Simulation summary

Q: What does DFT (LDA) give for cubic Ni4TiSiO8 in No. 216?
A: The theoretical band gap is 0.50 eV.

Task: estimate the DFT (PBE) result for orthorhombic titanium tantalum oxide (TiTaO4) in No. 31 (+2% (100) biaxial strain).
Answer: theoretical band gap 0.00 eV

Task: estimate the DFT (r2SCAN) result for monoclinic ordered GeSe0.875Te0.125 in No. 12.
Answer: theoretical band gap 0.00 eV

Task: estimate the rev-vdW-DF2 result for Zr2Rh2BiSb in R3m (+1.5% uniaxial strain along [0001]).
Answer: theoretical band gap 1.03 eV

Task: estimate the HSE03 result for tetragonal silver copper aluminum sulfide (AgCuAl2S4) in No. 82 (fixed AgCuGa2S4 cell).
Answer: theoretical band gap 2.60 eV

Task: estimate the DFT (PBE) result for rhombohedral ordered Sc0.4In0.2Ga0.4N in No. 166 (+1.5% (0001) biaxial strain).
Answer: theoretical band gap 0.95 eV

Task: estimate the DFT (PBE) result for CoSO4 in Cmcm.
Answer: theoretical band gap 0.51 eV

Task: estimate the DFT (PBE) result for a 2D sheet of In2SSeTe.
Answer: theoretical band gap 0.00 eV

Task: estimate the HSE06@PBE result for rhombohedral AgBiSe2 in R-3m (+3% uniaxial strain along [0001], other dimensions held).
Answer: theoretical band gap 0.86 eV
Experimentally, unstrained AgBiSe2 (P-3m1) has a band gap of 0.6 eV (at an unstated temperature).

Task: estimate the HSE06@PBE result for monoclinic ordered Sn0.5Ge0.5Se0.25Te0.75 in No. 8 (under uniaxial strain of +0.75% in the [001] direction).
Answer: theoretical band gap 0.40 eV

Task: estimate the HSE06@PBE result for ZnSe in P63mc (on the lattice of ZnS).
Answer: theoretical band gap 2.94 eV
Experiment gives unstrained ZnSe (F-43m) a band gap of 2.58 eV (298 K).

Task: estimate the HSE06@PBE result for orthorhombic ordered Ba0.5Sr0.5ZrO3 in No. 38 ([100], [010] shear strain component = +2.25%).
Answer: theoretical band gap 5.07 eV

Task: estimate the LAK result for a 2D sheet of ordered W0.5Mo0.5Se2.
Answer: theoretical band gap 1.72 eV

Task: estimate the hybrid DFT (HSE06) result for cubic lithium oxide (Li2O) in No. 224.
Answer: theoretical band gap 4.20 eV
As measured, Li2O (Fm-3m) has an optical gap of 6.6 eV (optical absorption).

Q: What does HSE06@PBE give for tetragonal CsY2CAs in No. 99 (-1% (001) biaxial strain)?
A: The theoretical band gap is 1.17 eV.

Q: What does DFT (PBEsol) give for monoclinic ordered Sc0.75In0.25N in No. 12 (-0.5% (001) biaxial strain)?
A: The theoretical band gap is 0.62 eV.

Task: estimate the DFT (r2SCAN) result for beta-brass (CuZn) in No. 221 (-3.6% (110) biaxial strain).
Answer: theoretical band gap 0.00 eV
As measured, unstrained CuZn (Pm-3m) has a band gap of 0 eV (metallic, no gap).

Q: What does LAK give for calcite-type iron carbonate (+0.8% (0001) biaxial strain)?
A: The theoretical band gap is 0.00 eV.

Q: What does DFT (PBE) give for Ca2VTeO6 in C2/m?
A: The theoretical band gap is 0.00 eV.

Q: What does HSE06@PBE give for trigonal ordered SnS0.5Se1.5 in No. 164 (under 1.5 GPa pressure)?
A: The theoretical band gap is 1.23 eV.

Task: estimate the GW (G0W0@PBE) result for cubic lead titanate (PbTiO3) in No. 221 (fixed PbHfO3 cell).
Answer: theoretical band gap 2.53 eV

Q: What does PBEsol+SOC give for a 2D sheet of molybdenum disulfide (MoS2)?
A: The theoretical band gap is 1.73 eV.

Q: What does vdW-DF give for trigonal ordered W0.5Mo0.5S0.5Te1.5 in No. 156 (under uniaxial strain of -2% in the [1-100] direction)?
A: The theoretical band gap is 0.43 eV.

Q: What does HSE03 give for K2TiF6 in P-3m1?
A: The theoretical band gap is 6.71 eV.

Q: What does MS2 give for MgCdZn8O10 in P3m1?
A: The theoretical band gap is 0.32 eV.

Task: estimate the GW (G0W0@LDA) result for cubic boron nitride.
Answer: theoretical band gap 6.30 eV
Experiment gives it a band gap of 6.4 eV (cubic).

Q: What does DFT (PBEsol) give for tetragonal PbSiGe2 in No. 115 ([100], [001] shear strain component = +4.5%)?
A: The theoretical band gap is 0.00 eV.

Task: estimate the rev-vdW-DF2 result for monoclinic ordered TiGe0.25Si1.75 in No. 5 (under uniaxial strain of -3% in the [001] direction).
Answer: theoretical band gap 0.00 eV

Q: What does DFT (PBEsol) give for orthorhombic manganese oxide (Mn4O5) in No. 63 (remark: not the ground state)?
A: The theoretical band gap is 0.00 eV.

Task: estimate the HSE06@PBE result for monoclinic Cs3BrI2 in No. 12 (+2% (010) biaxial strain).
Answer: theoretical band gap 4.78 eV

Q: What does GW (G0W0@PBE) give for cubic aluminum nitride (AlN) in No. 216 (under uniaxial strain of +0.8% in the [111] direction)?
A: The theoretical band gap is 4.61 eV.
Experiment gives unstrained AlN (zincblende, F-43m) a band gap of 5.4 eV (298 K).

Task: estimate the HSE06@PBE result for orthorhombic indium(I) bromide (InBr) in No. 63 (under uniaxial strain of -1% in the [100] direction).
Answer: theoretical band gap 1.52 eV
Experiment gives unstrained InBr (Cmcm) a band gap of 2.13 eV (single crystal, 2 K, wavelength-modulated absorption).